Q: What does DFT-LDA give for cubic ZrN?
A: The elastic constant C44 is 129.0 GPa, the Poisson's ratio (Hill average) is 0.251, the longitudinal speed of sound in a polycrystal is 8.210 km/s, the transverse speed of sound in a polycrystal is 4.733 km/s and the elastic Debye temperature is 693.8 K.
When it is measured, the C44 is 138 GPa (295 K, neutron scattering), the Poisson's ratio is 0.25 and the Debye temperature is 515 K (calorimetric, heat capacity).